Calculated properties

According to PET-MAD-S 1.6 (machine-learned potential), monoclinic cadmium antimonide (CdSb2) in P21/m, No. 11 has an atomic volume of 28 Å3/atom.

According to DFT-r2SCAN, hexagonal titanium molybdenum nitride (TiMoN2) in P-6, No. 174 (uniaxially strained by +1% along [11-20]) has an atomic volume of 11 Å3/atom.

At the MACE-MPA-0+D3(BJ) (machine-learned potential) level, monoclinic Hg3Bi2S2Cl8 in C2/m, No. 12 shows an atomic volume of 27 Å3/atom. Measurements on it find a volume of 26.40 Å³/atom (293 K, diffraction).

At the DFT-PBE level, Hf6ZrN7 in C2/m (+1.6% biaxial strain in the (001) plane) shows an atomic volume of 12 Å3/atom.

According to DFT-PBEsol, rhombohedral Au2CuSn3 intermetallic in R-3c, No. 167 (at p = 3 GPa) has an atomic volume of 21 Å3/atom.

At the DFT-PBEsol level, tetragonal CoAgAl2 intermetallic in P4/mmm, No. 123 shows an atomic volume of 14 Å3/atom.

According to GFN1-xTB (tight binding), 2H graphite (carbon) has an atomic volume of 9 Å3/atom. As measured, it has a volume of 8.82 Å³/atom (diffraction).

According to PET-OMat-S (machine-learned potential), tetragonal BFN (Ba2FeNbO6) in P4/mmm, No. 123 has an atomic volume of 14 Å3/atom.

At the PET-OMAD-S (machine-learned potential) level, rhombohedral potassium niobium oxide in R3m, No. 160 shows an atomic volume of 13 Å3/atom. In experiments on KNbO3 (P4mm), the volume is 12.98 Å³/atom (diffraction).

According to DFT-PBE, orthorhombic GeSi2O6 in C222, No. 21 (under biaxial strain of -1.2% in the (001) plane) has an atomic volume of 15 Å3/atom.

At the SevenNet-l3i5 (machine-learned potential) level, rhombohedral iron scandium indium sulfide (Fe2ScIn3S8) in R-3m, No. 166 shows an atomic volume of 21 Å3/atom.

At the DFT-r2SCAN level, cubic palladium silicide (Pd2Si) in Fm-3m, No. 225 shows an atomic volume of 15 Å3/atom. Experimentally, Pd2Si (P-62m) has a volume of 13.94 Å³/atom (diffraction).

According to PET-OMAD-S (machine-learned potential), monoclinic cobalt nickel silicide (CoNiSi2) in P21, No. 4 (uniaxially strained by -3.6% along [100]) has an atomic volume of 11 Å3/atom.

At the PET-MAD-S 1.6+D3(BJ) (machine-learned potential) level, K2NiF4-type strontium orthotitanate (under biaxial strain of +0.75% in the (100) plane) shows an atomic volume of 14 Å3/atom. Measurements on unstrained Sr2TiO4 (I4/mmm) find a volume of 13.58 Å³/atom (diffraction).

According to PET-MAD-S 1.6 (machine-learned potential), rhombohedral CuGaSTe in R3m, No. 160 (uniaxially strained by +2% along [0001]) has an atomic volume of 23 Å3/atom.

At the PET-MAD-S 1.6 (machine-learned potential) level, monoclinic titanium molybdenum nitride (Ti5MoN6) in C2/m, No. 12 (uniaxially strained by -3.6% along [001]) shows an atomic volume of 9 Å3/atom.